hexagonal GeTi [P-6m2] | rev-vdW-DF2+SOC | magnetic moment per atom: 0.50 μ_B/atom
Li2CrO2 [P-3m1] | PBEsol (remark: not the ground state) | magnetic moment per atom: 0.57 μ_B/atom
Mo2CoPt5 [Amm2] | r²SCAN | magnetic moment per atom: 0.33 μ_B/atom
tetragonal Co6LuScTi4 [I4/mmm] | vdW-DF | magnetic moment per atom: 0.26 μ_B/atom
orthorhombic AgCo2Zr2 [Immm], +0.75% (001) biaxial strain | HSE06 (remark: doubtful: it relaxed to a cell whose proportions differ from the given one's by over 8%) | magnetic moment per atom: 0.28 μ_B/atom
cubic F3Ni [Pm-3m], at the lattice parameters of TiF3 | MS1 (remark: doubtful) | magnetic moment per atom: 0.25 μ_B/atom
orthorhombic B2FeMn [Amm2] | HISS | magnetic moment per atom: 1.34 μ_B/atom; vs lab value: B2FeMn (alloy, Pnma): saturation moment per atom 0.6816 μB (magnetometry)
L12 InNi3 | r²SCAN | magnetic moment per atom: 0.22 μ_B/atom